{"compound": "YZnPS", "system": "neutral zinc-site vacancy (V_Zn) in a sheet, supercell size: 32 atoms, reference: pure elements", "method": "r²SCAN+D3(BJ)", "energy of formation [eV]": 2.38}
{"compound": "NbAu₄Ag", "space_group": "P4/mmm", "system": "neutral silver-site vacancy (V_Ag), calculated in a cell of 24 atoms", "method": "optB88-vdW", "near-Fermi-level density of states (DOS, window half-width ≈ 0.4 eV) [states/eV per atom]": 0.504}
{"compound": "LuAl₃C₃", "space_group": "P6₃/mmc", "system": "neutral lutetium-site vacancy (V_Lu), calculated in a cell of 56 atoms", "method": "DFT (r2SCAN)", "average nearest-neighbor outward relaxation at the defect site [Å]": 0.109, "maximum change in position of a host atom [Å]": 0.291}
{"compound": "Na2CdMnCl6", "space_group": "R3", "system": "neutral Na vacancy (site 1 of 2), 30-atom cell", "method": "BLYP", "total magnetization of the cell [Bohr magnetons]": 14, "largest on-site spin moment [Bohr magnetons]": 4.436}
{"compound": "InGa₅AlSb₇", "space_group": "Cm", "system": "neutral antimony-site vacancy (V_Sb) (site 7 of 7), supercell size: 42 atoms, reference: pure elements", "method": "DFT-LDA", "remark": "doubtful: it includes the strain energy of another functional's geometry", "energy of formation [eV]": 3.16}
{"compound": "SnSi₂Ge₃", "space_group": "C2/m", "method": "SevenNet-0 (machine-learned potential)", "formation energy from the elements [eV per atom]": 0.06}
{"compound": "CuNb₂O₆ (copper niobate)", "system": "(100)-oriented film, with a thickness of about 11 Å, orientation given in the ordered crystal's own axes", "method": "DFT (PBEsol)", "remark": "not the ground state", "net spin moment [μB per atom]": 0.11}
{"compound": "SrMnF₅", "space_group": "C2/c", "system": "cobalt-on-manganese substitution (Co_Mn), 1/4 substitution", "method": "DFT (r2SCAN)", "remark": "not the ground state; doubtful: the moment doesn't fit the electron count, so bands are partly filled on this k-mesh", "total magnetization of the cell [Bohr magnetons]": 15.82, "largest on-site spin moment [Bohr magnetons]": 3.393}
{"compound": "CaMgCu", "space_group": "P4/nmm", "system": "neutral calcium-site vacancy (V_Ca), supercell size: 48 atoms, reference: pure elements", "method": "optB88-vdW", "remark": "doubtful: it includes the strain energy of another functional's geometry", "energy of formation [eV]": 1.88}
{"compound": "Zr₄AuGaN₂", "space_group": "P6̄m2", "system": "neutral gallium-site vacancy (V_Ga), supercell size: 32 atoms, reference: pure elements", "method": "DFT (PBEsol)", "energy of formation [eV]": 3.02}
{"compound": "Y2Zn2Al", "system": "(100) film, about 10 Å thick (on the ordered crystal's own axes), with La for the outermost Y", "method": "DFT (PBEsol)", "near-Fermi-level density of states (DOS, window half-width ≈ 0.2 eV) [states/eV per atom]": 1.022}
{"compound": "Mo2PtPd6", "space_group": "C2/m", "system": "(001) surface, 11.6 Å film", "method": "WC", "work function φ [eV]": 4.79}
{"compound": "Hf₂Rh₂Au", "space_group": "P4/mbm", "method": "DFT (PBEsol)", "C44 [GPa]": 68.63, "Voigt-Reuss-Hill Poisson ratio ν_VRH": 0.387, "polycrystalline longitudinal sound velocity [km s⁻¹]": 4.056, "vt (polycrystal) [km s⁻¹]": 1.740, "Debye temperature (elastic) [K]": 226.4}
{"compound": "Hf6NO", "space_group": "P-31c", "system": "Zr substituting for Hf, 2.78% Zr", "method": "r²SCAN+rVV10", "near-Fermi-level density of states (DOS, window half-width ≈ 0.4 eV) [states/eV per atom]": 0.485}
{"compound": "Ti2Ta2Zn", "space_group": "Fmmm", "system": "(010) surface, 4.3 Å film", "method": "DFT (PBEsol)", "near-Fermi-level density of states (DOS, window half-width ≈ 0.2 eV) [states/eV per atom]": 1.336}
{"compound": "ScNi2Sb", "space_group": "Fm-3m", "system": "(110) surface, 6.5 Å film", "method": "DFT-LDA", "γ_surf [J m⁻²]": 1.44}
{"compound": "PtSbSe", "space_group": "P3m1", "system": "(112̄0) face, 11.7 Å thick", "method": "DFT (PBEsol)", "near-Fermi-level density of states (DOS, window half-width ≈ 0.2 eV) [states/eV per atom]": 0.294}
{"compound": "Pt (platinum)", "space_group": "I4/mmm", "system": "(110) face, 7.1 Å thick", "method": "DFT (r2SCAN)", "near-Fermi-level density of states (DOS, window half-width ≈ 0.2 eV) [states/eV per atom]": 1.664}
{"compound": "niobium gallium carbide MAX phase", "system": "cadmium-on-gallium substitution (Cd_Ga), 1/8 substitution", "method": "DFT (r2SCAN)", "unit-cell edge length a [Å]": 3.143, "c [Å]": 13.68, "average distance from the dopant site to its 12 nearest neighbors [Å]": 3.024, "relative change in volume per atom [%]": 1.201}
{"compound": "K₂PuCl₆", "space_group": "C2/m", "measured": "volume = 31.14 Å³/atom (diffraction)", "method": "PET-OMat-S (machine-learned potential)", "cell volume per atom [Å3/atom]": 33.9}
{"compound": "Ru₂Co₃", "space_group": "C2/m", "system": "(100) face, 3.6 Å thick", "method": "DFT (PBEsol)", "near-Fermi-level density of states (DOS, window half-width ≈ 0.2 eV) [states/eV per atom]": 1.664, "spin polarization near the Fermi level [%]": -22.74, "largest on-site spin moment [Bohr magnetons]": 1.734}
{"compound": "In₄GaAl₂As₇", "space_group": "R3m", "system": "neutral indium-site vacancy (V_In) (site 3 of 4), supercell size: 42 atoms, reference: pure elements", "method": "r²SCAN+D4", "remark": "doubtful: it includes the strain energy of another functional's geometry", "energy of formation [eV]": 3.54}
{"compound": "Ni₃Ag₃Au₂In₁₆", "space_group": "I222", "method": "SevenNet-l3i5 (machine-learned potential)", "cell volume per atom [Å3/atom]": 21.5}
{"compound": "Fe₂PtNi", "space_group": "I4/mmm", "system": "(100) face, 5.5 Å thick", "method": "DFT (r2SCAN)", "work function φ [eV]": 4.74}
{"compound": "Ca₂H₃Br", "space_group": "P3̄m1", "system": "neutral calcium-site vacancy (V_Ca), supercell size: 54 atoms, reference: pure elements", "method": "PBEsol+D3(BJ)", "remark": "doubtful: it includes the strain energy of another functional's geometry", "energy of formation [eV]": 3.66}
{"compound": "D022 niobium trialuminide", "system": "bismuth-on-niobium substitution (Bi_Nb), 1/9 substitution", "method": "PBEsol+DMFT", "highest long-lived on-site d-electron moment in the paramagnetic (PM) phase [Bohr magnetons]": 0.081, "largest instantaneous d-electron local moment [Bohr magnetons]": 1.726}
{"compound": "Mo₅Ir₄Rh", "space_group": "P4/mmm", "system": "(110) face, 7.7 Å thick", "method": "hybrid DFT (HSE06)", "near-Fermi-level density of states (DOS, window half-width ≈ 0.2 eV) [states/eV per atom]": 0.709}
{"compound": "Rb2GeCl4Br2", "space_group": "I4/mmm", "system": "Se substituting for Cl, 1 in 16", "method": "DD-r²SCANH", "calculated maximum bandgap in the neighbourhood of the Fermi energy [eV]": 3.425, "calculated energy gap between occupied and unoccupied states [eV]": 3.425, "total magnetization of the cell [Bohr magnetons]": 1, "largest on-site spin moment [Bohr magnetons]": 0.545}
{"compound": "UPb₂TeO₈", "space_group": "P2₁/c", "system": "neutral oxygen-site vacancy (V_O) (site 3 of 4), calculated in a cell of 24 atoms", "method": "DFT (r2SCAN)", "total magnetization of the cell [Bohr magnetons]": 2, "largest on-site spin moment [Bohr magnetons]": 0.825}
{"compound": "Ta₅BGe₃", "space_group": "P6₃/mcm", "system": "neutral tantalum-site vacancy (V_Ta) (17-fold site), calculated in a cell of 36 atoms", "method": "SOGGA", "near-Fermi-level density of states (DOS, window half-width ≈ 0.4 eV) [states/eV per atom]": 0.410}
{"compound": "RhRu₆", "space_group": "C2/m", "method": "r²SCAN+SOC", "near-Fermi-level density of states (DOS, window half-width ≈ 0.4 eV) [states/eV per atom]": 1.034}
{"compound": "Nb₈Co", "space_group": "I4/mmm", "method": "DFT (r2SCAN)", "near-Fermi-level density of states (DOS, window half-width ≈ 0.4 eV) [states/eV per atom]": 0.945}